According to HSE06, the MgZn₂S₂Se(100) surface (Imm2, #44) (5.8 Å thick film) has an ionisation energy of 6.4 eV.
According to LDA, Pb substituting for Al (11-fold site) in δ-Al3Ni2 (P-3m1) (1 in 18) (remark: doubtful: it includes the strain energy of another functional's geometry) has a substitution energy E_sub of 1.7 eV.
According to PBEsol+DMFT, Pt₂NiZn (P4/mmm, #123) has a largest paramagnetic-state d-shell local moment at long times of 0.376 μB and a maximum instantaneous local moment of a d shell of 1.036 μB.
According to HSE06, a neutral vacancy on the Ni sublattice (V_Ni) (4-fold site) in AuNi₅Se₈ (F4̄3m, #216) (28-atom cell, chemical potentials of the pure elements) (remark: doubtful: it includes the strain energy of another functional's geometry) has a defect formation energy of 0.2 eV.
At the TM level, LaTi₂Rh₂ (I4/mmm, #139) shows a mean density of states in a window of roughly ±0.2 eV centred on E_F of 0.954 states/eV per atom.
At the HSE06 level, the IrRhZnSi(110) surface (F4̄3m, #216) (8.4 Å thick film) shows a calculated E_g of 0.0 eV.
At the vdW-DF2 level, a neutral Ag-on-Ba antisite in BaAg2GeS4 (I222) (32-atom cell, from the pure elements) (remark: doubtful: it includes the strain energy of another functional's geometry) shows a defect formation energy of 5.4 eV.
According to vdW-DF-C09, Ba₂CdP₂ (Cmc2₁, #36) has a conduction-band effective mass of 0.16 mₑ.
According to LDA, Br on the S site (Br_S) in CsLiFeS₂ (Cmme, #67) (1/12 substitution) has a calculated E_LUMO − E_HOMO of 0.000 eV.
According to r²SCAN, Nb on the W site (Nb_W) in WTi₂O₆ (C222, #21) (1/4 substitution) has a mean density of states in a window of roughly ±0.4 eV centred on E_F of 0.310 states/eV per atom, a spin polarisation in the vicinity of the Fermi level of 50.43 %, a total magnetic moment per cell of 6.982 μB and a largest on-site spin moment of 0.572 μB.
According to HSE06, Re on the Ga site (Re_Ga) (6-fold site) in Ga₂GeO₅ (Pnnm, #58) (1/8 substitution) has a calculated largest energy gap near the Fermi level of 2.566 eV, a calculated E_LUMO − E_HOMO of 0.148 eV, a total magnetic moment per cell of 2 μB and a largest on-site spin moment of 1.802 μB.
At the r²SCAN level, the rock salt neptunium monotelluride(110) surface (8.6 Å thick film) shows a work function Φ of 3.2 eV.
According to PBEsol, Nb on the Ti site (Nb_Ti) (site 1 of 3) in Ti₅RuFe₄ (P4/mmm, #123) (1/20 substitution) has a substitution energy E_sub of 0.8 eV.
According to r²SCAN, a neutral vacancy on the O sublattice (V_O) (site 4 of 8) in Mg₄CdZn₃O₈ (P1, #1) (supercell of 32 atoms) has a mean radial displacement of the defect's first coordination shell (positive outward) of -0.171 Å and a largest displacement of a host atom of 0.522 Å.
At the PBEsol level, the Pt₅NiGe₃(010) surface (Amm2, #38) (17.3 Å thick film) shows a mean density of states in a window of roughly ±0.2 eV centred on E_F of 0.290 states/eV per atom.
According to SOGGA, scheelite-type CaMoO4 (I41/a) has a calculated largest energy gap near the Fermi level of 3.401 eV and a calculated E_LUMO − E_HOMO of 3.401 eV. In experiments on it, the band gap is 3.79 eV (tetragonal scheelite, powder, UV-vis diffuse reflectance).
According to optB88-vdW, Au substituting for Al (site 5 of 5) in TiAl3 (I4/mmm) (2.08% Au) has a mean density of states in a window of roughly ±0.4 eV centred on E_F of 0.416 states/eV per atom.
At the PBEsol level, the (010) surface of WSi3C4 (Cm) (4.6 Å film) shows an electron affinity of 4.9 eV.
At the r²SCAN level, the Pt₄NiCu₅(110) surface (C2/m, #12) (10.9 Å thick film) (remark: doubtful: it includes the strain energy of another functional's geometry) shows a surface energy per unit area of 2.1 J/m^2.
At the r²SCAN level, SrNiH₆ (R3̄m, #166) shows a hole effective mass m_h* harmonically averaged over directions of 0.536 mₑ.
According to rVV10, AlGaS₂I₂ (Pc, #7) has a volume per atom of 30 A^3/atom.
At the HSE03 level, the LiLaSn₂(001) surface (Cmcm, #63) (11.3 Å thick film) (remark: doubtful: it includes the strain energy of another functional's geometry) shows a surface energy per unit area of 0.7 J/m^2.
According to r²SCAN, Re on the Nb site (Re_Nb) (12-fold site) in Nb₅Te₄ (I4/m, #87) (1/25 substitution) has a lattice constant a of 10.36 Å, a cell parameter along the c axis of 3.909 Å and a change in cell volume per atom of 5.141 %.
At the r²SCAN level, the RbSnCl₂I(110) surface (P1̄, #2) (18.4 Å thick film) shows an ionisation energy of 6.3 eV.
According to optPBE-vdW, Ru₂IrCo₄ (R3m, #160) has a net magnetization of 0.8 μB/atom.
At the v2-sregTM level, the (001) face of vanadium (V) (Fd3̄m, #227) (8.0 Å thick film) shows a work function Φ of 3.7 eV. Experimentally, V (Im-3m) has a work function of 4.1 eV.
At the HSE06 level, a neutral Ni-on-Y antisite in Y3IrNi2Al3 (P31m) (27-atom cell) shows a mean density of states in a window of roughly ±0.4 eV centred on E_F of 0.481 states/eV per atom.
According to r²SCAN, AgCu₃ (R3̄m, #166) has a mean density of states in a window of roughly ±0.4 eV centred on E_F of 0.280 states/eV per atom.
At the r²SCAN level, Pd₂Zn₅ (P4/mbm, #127) shows a mean density of states in a window of roughly ±0.4 eV centred on E_F of 0.344 states/eV per atom.
At the r2SCAN+SOC level, the Cd₅S₂Se₂Te(010) surface (Cm, #8) (8.6 Å thick film) (remark: doubtful: it includes the strain energy of another functional's geometry) shows a surface energy per unit area of 0.3 J/m^2.
According to HSE06, a 2D sheet of AlPSiS (remark: doubtful) has an ionisation energy of 6.8 eV.
According to HSE06, Cl substituting for S in CuIn2AsS2 (I-4m2) (1 in 10) has a calculated largest energy gap near the Fermi level of 0.614 eV and a calculated E_LUMO − E_HOMO of 0.000 eV.